Simulation summary

MoHfN2 [P-6m2, No. 187] by DFT-PBEsol (remark: without LO-TO splitting) -> highest phonon wavenumber at q = 0 (without LO–TO splitting) 537 cm-1
In3PSb2 [Imm2, No. 44] by DFT-PBE -> theoretical bandgap 0.0 eV
Ta3ZrC4 [Pm-3m, No. 221] by DFT-PBEsol -> bulk modulus 317 GPa
ceria (CeO2) [Fm-3m], at 2 GPa by rev-vdW-DF2 -> atomic volume 13 Å³ per atom; vs experiment: CeO2 (Fm-3m) at ambient pressure: volume = 13.20 Å³/atom (diffraction)
BaS3 [P-421m], -3% biaxial strain in the (110) plane, other dimensions held by PET-OMat-S (machine-learned potential) -> elastic strain energy 14.11 meV/atom, mean in-plane stress (negative in compression) -3.137 GPa
AlBNP [P3m1, No. 156], -1.5% [1-100] uniaxial strain, lateral dimensions fixed by DFT-HSE06 -> theoretical bandgap 1.8 eV
Ga2Au [Fm-3m, No. 225], at 2.5 gigapascals by DFT-PBEsol -> theoretical bandgap 0.0 eV; vs experiment: Ga2Au (CaF2 type, Fm-3m) at ambient pressure: band gap = 0 eV (a metal, no gap)
LaSCl [P4/nmm, No. 129] by PET-OMat-S+D3(BJ) (machine-learned potential) -> average κL at 300 K 3.258 W/m·K, lattice thermal conductivity perpendicular to the c axis at 300 K 3.576 W/m·K, κL along the c axis at 300 K 2.622 W/m·K, average κL at 300 K (isotopically pure) 3.280 W/m·K